First-principles data

1. Cs2PbCl2At2 (#139), ε = +2% along [110], all other strain components zero: r2SCAN meta-GGA (remark: without LO-TO splitting) ω_max(Γ) 97 cm^-1
2. SnSi5C6 (#156): DFT (PBEsol) (remark: without LO-TO splitting) ω_max(Γ) 921 cm^-1
3. V5Al (Cmmm), at 20 GPa: r2SCAN meta-GGA (remark: without LO-TO splitting) ω_max(Γ) 450 cm^-1
4. ZnAl2SnN4 (#82): r2SCAN meta-GGA (remark: without LO-TO splitting) ω_max(Γ) 714 cm^-1
5. CsMgBeBr5 (#1): HSE06 hybrid DFT (remark: without LO-TO splitting) ω_max(Γ) 557 cm^-1
6. Pd5Ag3 (#65), [010] axis strained uniaxially by -0.8%: PET-OMAD-S (machine-learned potential) (remark: without LO-TO splitting) ω_max(Γ) 210 cm^-1
7. downeyite (SeO2): rVV10 (remark: without LO-TO splitting) ω_max(Γ) 868 cm^-1
8. SrAlInSnO6 (#146), (11-20) biaxial strain, ε = -1%: r2SCAN meta-GGA (remark: without LO-TO splitting) ω_max(Γ) 614 cm^-1
9. TiSi4C5 (#82): HSE06 hybrid DFT (remark: without LO-TO splitting) ω_max(Γ) 835 cm^-1
10. Ge2SSe3 (P-3m1): rVV10 (remark: without LO-TO splitting) ω_max(Γ) 287 cm^-1
11. wurtzite CdO (#186), [1-100] axis strained uniaxially by +1%: DFT (PBEsol) (remark: without LO-TO splitting) ω_max(Γ) 429 cm^-1 [experiment: unstrained CdO (rocksalt, Fm-3m): highest zone-centre phonon = 262 cm⁻¹ (infrared measurements)]
12. MgS (#186): MACE-MPA-0 (machine-learned potential) (remark: without LO-TO splitting) ω_max(Γ) 399 cm^-1 [experiment: MgS (Fm-3m): highest zone-centre phonon = 240 cm⁻¹ (infrared spectroscopy)]
13. AuCu2VSe4 (P-42m): DFT (PBEsol) (remark: without LO-TO splitting) ω_max(Γ) 330 cm^-1
14. Zn3WN4 (#121): DFT (PBEsol) (remark: without LO-TO splitting) ω_max(Γ) 875 cm^-1
15. MnBeZn2O4 (#121), [110] axis strained uniaxially by -0.8%: DFT (PBEsol) (remark: without LO-TO splitting) ω_max(Γ) 666 cm^-1
16. HfAu2 (#139), using the TiAu2 cell parameters: HSE06 hybrid DFT (remark: without LO-TO splitting) ω_max(Γ) 173 cm^-1
17. Al4AsSbBi2 (#10), 1.5 GPa: r2SCAN meta-GGA (remark: without LO-TO splitting) ω_max(Γ) 283 cm^-1
18. NaCuC2 (#123): r2SCAN meta-GGA (remark: without LO-TO splitting) ω_max(Γ) 2000 cm^-1
19. MgHg6Te7 (#160), [0001] axis strained uniaxially by -0.8%: PET-MAD-S 1.6+D3(BJ) (machine-learned potential) (remark: without LO-TO splitting) ω_max(Γ) 269 cm^-1
20. TiTa4Mo (#12), [100] axis strained uniaxially by -1.5%: PET-OMat-S (machine-learned potential) (remark: without LO-TO splitting) ω_max(Γ) 223 cm^-1
21. AgBiF4 (#141), (001) biaxial strain, ε = +0.8%: DFT (PBEsol) (remark: without LO-TO splitting) ω_max(Γ) 408 cm^-1
22. Pb3SnSe3Te (#160), (0001) biaxial strain, ε = -3%: r2SCAN meta-GGA (remark: doubtful: differences from other cells or methods may come from unequal k-meshes, smearings or other settings; without LO-TO splitting) ω_max(Γ) 158 cm^-1
23. LaAgSi (I41md): DFT (PBEsol) (remark: without LO-TO splitting) ω_max(Γ) 304 cm^-1
24. Pt2Cu (I4/mmm): BEEF-vdW (remark: without LO-TO splitting) ω_max(Γ) 208 cm^-1
25. Ta3As (#223), using the V3As cell parameters: HSE06 hybrid DFT (remark: without LO-TO splitting) ω_max(Γ) 362 cm^-1
26. CdP2 (Pna21), -1.5% uniaxial strain along [010], other dimensions held: r2SCAN meta-GGA (remark: without LO-TO splitting) ω_max(Γ) 469 cm^-1 [experiment: unstrained CdP2 (P43212): highest zone-centre phonon = 465.7 cm⁻¹ (single crystal, infrared reflectance)]
27. Ga3AlP2As2 (Fmm2), +3.6% shear strain between [010] and [001]: DFT (PBEsol) (remark: without LO-TO splitting) ω_max(Γ) 416 cm^-1
28. TiMo3S4Te4 (#156): rVV10 (remark: without LO-TO splitting) ω_max(Γ) 401 cm^-1
29. CaP2 (#11): HSE06 hybrid DFT (remark: doubtful: it relaxed to a cell whose proportions differ from the given one's by over 8%; without LO-TO splitting) ω_max(Γ) 467 cm^-1
30. Cd2HgS2Te (#156): BEEF-vdW (remark: without LO-TO splitting) ω_max(Γ) 266 cm^-1
31. Cs4TlF5 (#79): PET-MAD-S 1.6 (machine-learned potential) (remark: without LO-TO splitting) ω_max(Γ) 238 cm^-1
32. Hf2SnSb3 (#115), (100) biaxial strain, ε = +1.5%: HSE06 hybrid DFT (remark: without LO-TO splitting) ω_max(Γ) 197 cm^-1